DFT results

| compound | symmetry | case | lab value | functional | theoretical largest eigenvalue gap in the neighborhood of the Fermi level [eV] | theoretical E_LUMO − E_HOMO [eV] |
|---|---|---|---|---|---|---|
| Ga3AlN4 | Cmm2 | neutral gallium on the aluminum site, (110)-oriented, in-plane biaxial strain of +1%, supercell size 32 atoms | Al0.25Ga0.75N (alloy, amorphous): optical gap = 4.1 eV (film, from transmission cutoff near 300 nm, UV-visible transmission) | GGA-PBEsol | 2.172 | 2.172 |
| Ga5AlN6 | P3m1 | - | - | rSCAN | 2.540 | 2.540 |
| CdZn4Se5 | Cm | selenium-site phosphorus (site 5 of 5), sublattice concentration 1/15 | Cd0.2Zn0.8Se (alloy, zincblende, F-43m): band gap = 2.37 eV (film, 300 K, spectroscopic ellipsometry) | HSE | 1.595 | 0.000 |
| In2GaAl3N6 | P3m1 | nitrogen-site selenium (site 6 of 6), sublattice concentration 1/18 | - | GGA-PBE | 0.820 | 0.000 |
| Y2ScInN4 | P4mm | - | - | GGA-PBEsol | 0.338 | 0.338 |
| In2SeS | R3m | - | - | PBE+D3(BJ) | 0.475 | 0.475 |
| In2Ga3AlN6 | Cm | indium-site germanium (site 2 of 2), sublattice concentration 1/6 | - | GGA-PBEsol | 1.151 | 0.000 |
| Sc3InGa2N6 | P3m1 | neutral scandium on the indium site, calculated in a cell of 48 atoms | - | B3LYP | 2.624 | 2.624 |